Simulation summary

With r2SCAN meta-GGA, we obtain for Ag2TeS3 in Cc a unit cell dimension a of 6.835 angstrom, a unit-cell parameter b of 11.56 angstrom and a unit cell dimension c of 7.937 angstrom. As measured, Ag2TeS3 (Cc) has a = 6.783, b = 11.567, c = 7.693 Å (single crystal, 300 K, single-crystal X-ray diffraction, on the paper's own axes). With r²SCAN+rVV10, we obtain for a sheet of SnCl2 in C2/m (2 layers) (remark: doubtful: the cells may differ in a second way, such as a distortion that only some of them made, so their differences needn't come from the stated change) a valence band maximum below the vacuum level of 6.50 eV. Measurements on SnCl2 (Pnma) find an ionisation energy of 6.6 eV (film, UPS). Calculations on a neutral Cl-on-I antisite (site 1 of 2) in Ti2Cl3I3 in Amm2 (32-atom cell) with HSE06+D3(BJ) yield a M_tot per cell of 0.005 Bohr magnetons and a largest local spin magnetic moment μ_spin of 0.011 Bohr magnetons. With HSE06 hybrid DFT, we obtain for Rh₂AgZn₃(010) in Cmmm, No. 65 (12.7 Å thick) an electron work function of 4.59 eV. Calculations on a substitutional iron impurity at the ruthenium site in YRu₂Ga₂C in P4/mmm, No. 123 (1 in every 8 substituted) with r2SCAN meta-GGA yield an energy of substitution of 0.87 eV. With r2SCAN meta-GGA, we obtain for Mg₂Y₆C(001) in C2/m, No. 12 (11.4 Å thick) (remark: doubtful: it includes the strain energy of another functional's geometry) a surface energy γ of 1.07 J/m². With vdW-DF3-opt2, we obtain for BaTlSb(10-10) in P6₃mc, No. 186 (12.6 Å thick) (remark: doubtful: it includes the strain energy of another functional's geometry) a surface energy γ of 0.76 J/m². With HSE06 hybrid DFT, we obtain for Al₃As₂Sb(10-10) in P6₃mc, No. 186 (3.6 Å thick) a surface energy γ of 0.52 J/m². Calculations on MgBi₂O₆ in P4₂/mnm, No. 136 with GW (G₀W₀@r²SCAN) yield a calculated min. direct gap of 1.053 eV. As measured, it has an optical gap of 1.8 eV (at an unstated temperature, on a degenerate n-type polycrystal). With optB88-vdW, we obtain for a neutral selenium vacancy (site 5 of 5) in ordered Hf₀.₅Zr₀.₅Se₁.₂₅Te₀.₇₅ in P3m1, No. 156 (36-atom supercell, elemental reference states) (remark: doubtful: it includes the strain energy of another functional's geometry) a defect formation energy of 4.02 eV. Calculations on a substitutional chlorine impurity at the fluorine site (site 1 of 3) in NiBF₅ in C2/c, No. 15 (1 in every 20 substituted) with DFT-LDA (remark: not the ground state) yield a M_tot per cell of 8 Bohr magnetons and a largest local spin magnetic moment μ_spin of 1.716 Bohr magnetons. With HSE06 hybrid DFT, we obtain for zircon-type LuCrO₄ a largest local spin magnetic moment μ_spin of 0.863 Bohr magnetons. Calculations on SrAuZnSi₂(100) in I-4m2, No. 119 (8.5 Å thick) with DFT (PBEsol) yield a calculated energy gap of 0.00 eV. Calculations on ZrFeNi₄ in F-43m, No. 216 with r2SCAN meta-GGA yield a N(E) within ~0.4 eV of EF of 0.856 states/eV per atom, a near-EF spin polarization of -54.79 % and a largest local spin magnetic moment μ_spin of 3.239 Bohr magnetons. Calculations on a film with its surfaces parallel to the (11-20) planes of La₃ZnN (thickness t ≈ 11 Å (ordered-cell indices), Nd substitution at the outermost La sites) with DFT (PBEsol) yield an average distance from each atom to its closest neighbor of 2.567 angstrom, a thickness d from the bottommost to the topmost atom of 9.354 angstrom and a substituent–host nearest-neighbor distance in the film of 2.257 angstrom. Calculations on YScAgHg₃ in P1, No. 1 with DFT (PBEsol) yield a density ρ of 10.72 g/cm³. Calculations on TaPt₂Ni(100) in Pmmn, No. 59 (11.0 Å thick) with HSE06 hybrid DFT (remark: doubtful: it includes the strain energy of another functional's geometry) yield a surface energy γ of 2.19 J/m². Calculations on ZrMoSe₃Te in P3m1, No. 156 with r²SCAN+rVV10 yield a N(E) within ~0.4 eV of EF of 0.371 states/eV per atom. Calculations on the (10-11) surface of Cu6Zn in R-3 (12.7 Å film) with PET-MAD-S 1.6 (machine-learned potential) yield a surface energy γ of 1.90 J/m². With HSE06 hybrid DFT, we obtain for MgHgAs in P-1 a calculated energy gap of 0.00 eV. Calculations on a substitutional indium impurity at the silicon site in dizirconium silicide in I4/mcm, No. 140 (1 in every 8 substituted) with HSE06 hybrid DFT yield a N(E) within ~0.4 eV of EF of 0.457 states/eV per atom. With r2SCAN meta-GGA, we obtain for TiTaSb(001) in I4/mmm, No. 139 (7.1 Å thick) an average distance from each atom to its closest neighbor of 2.855 angstrom, a geometric slab thickness excluding atomic radii of 4.431 angstrom and a separation of the closest pair of atoms of 2.852 angstrom. With r2SCAN meta-GGA, we obtain for the (110) surface of Co5InAl4 in P4/mmm (8.0 Å film) a N(E) within ~0.2 eV of EF of 0.699 states/eV per atom. Calculations on CrCo5Ga4 in P4/mmm with PET-OMat-S (machine-learned potential) yield a lowest q = 0 optical phonon frequency ν_opt (minus sign if imaginary) of 76.70 cm⁻¹.